Computed values

Compound & Symmetry & System & lab value & Method & Remark & Calculated VBM–CBM gap [eV] \\
\hline
tetragonal Mg$_3$BN$_3$ (110) & P4/mmm, No. 123 & 4.4 Å film & - & r2SCAN & - & 1.38 \\
monoclinic CaBi$_2$O$_4$ (110) & C2/m, No. 12 & 13.3 Å film & - & HSE06 & - & 3.16 \\
orthorhombic Hf$_5$ZrZn$_2$O$_2$ & Amm2, No. 38 & - & - & PBEsol & - & 0.00 \\
rock-salt CeO (001) & - & 12.3 Å film & - & HSE03 & - & 0.00 \\
tetragonal CaSc$_4$Ni$_5$ (110) & P4/mmm, No. 123 & 9.0 Å film & - & PBEsol & - & 0.00 \\
Sc$_3$Ga & - & slab cut parallel to the (10-10) plane, about 11 Å thick, with Fe for the outermost Sc & - & PBEsol+DMFT & - & 0.00 \\
tetragonal Na$_3$TaS$_4$ & I-42m, No. 121 & - & - & HSE06 & - & 3.77 \\
RuPtP & - & slab cut parallel to the (110) plane, about 8 Å thick, with Ni for the outermost Pt & - & HSE06 & - & 0.00 \\
tetragonal RhCo$_3$ (110) & P4/mmm, No. 123 & 5.4 Å film & - & r2SCAN & - & 0.00 \\
monoclinic SnGe$_8$C & Cm, No. 8 & - & - & mBEEF & - & 0.00 \\
monoclinic La$_2$CdHgSi$_2$ & C2, No. 5 & - & - & WC & - & 0.00 \\
orthorhombic Nb$_3$WMo$_2$ (100) & Cmmm, No. 65 & 4.5 Å film & - & r2SCAN+SOC & - & 0.00 \\
hexagonal ThNiAl & P-62m, No. 189 & - & - & HISS+SOC & - & 0.00 \\
tetragonal SrCuSF (100) & P4/nmm, No. 129 & 9.7 Å film & bulk SrCuSF (P4/nmm): band gap = 3.1 eV & HSE06 & - & 2.63 \\
Cs2ThH2S4 & P-1 & (110) surface, 6.5 Å film & - & HSE06 & - & 3.46 \\
tetragonal RuIr$_2$NiAl$_4$ (110) & P4mm, No. 99 & 10.5 Å film & - & BLYP & - & 0.00 \\
tetragonal La$_2$ZnIn & P4/mmm, No. 123 & - & - & r2SCAN & - & 0.00 \\
MgGa2Al2 & I4/mmm & (100) surface, 6.2 Å film & - & HSE06 & - & 0.00 \\
orthorhombic CaMgSb$_2$ & Pmmn, No. 59 & - & - & HISS & doubtful: the k-points may have missed a band edge, or a crossing of bands & 0.17 \\
monoclinic Cu$_6$Zn$_5$Ge (001) & P2/m, No. 10 & 6.4 Å film & - & HSE06 & - & 0.00 \\
monoclinic Mg$_3$Se$_2$Te & Cc, No. 9 & - & - & HSE06 & - & 3.20 \\
monoclinic Ta$_2$Nb$_2$Cr$_6$CoNi & P2/m, No. 10 & - & - & HSE06 & - & 0.00 \\
monoclinic AgNCO & P2$_1$/m, No. 11 & - & - & HISS & - & 5.16 \\
hexagonal V$_4$InC$_2$As & P-6m2, No. 187 & - & - & rev-vdW-DF2 & - & 0.00 \\
cubic MgLaCuZn & F-43m, No. 216 & - & - & HISS & - & 0.00 \\
trigonal MgBe$_2$P$_2$ & P-3m1, No. 164 & - & - & HSEsol & - & 1.21 \\
FrInO2 & I-42d & (110) surface, 6.7 Å film & - & HISS & - & 3.37 \\
monoclinic Sb$_5$Se$_5$S$_2$ (100) & C2/m, No. 12 & 19.7 Å film & - & LDA & - & 0.00 \\
SrPtZn & P-6m2 & (11-20) surface, 10.8 Å film & - & optB88-vdW & - & 0.00 \\
Co2Ni & I41/amd & (001) surface, 15.5 Å film & - & PBEsol & - & 0.00 \\
tetragonal Y$_2$ScAu$_2$ (100) & P4/mbm, No. 127 & 11.9 Å film & - & BLYP & - & 0.00 \\
monoclinic WIrRh (010) & P2$_1$/m, No. 11 & 10.8 Å film & - & r2SCAN+SOC & - & 0.00 \\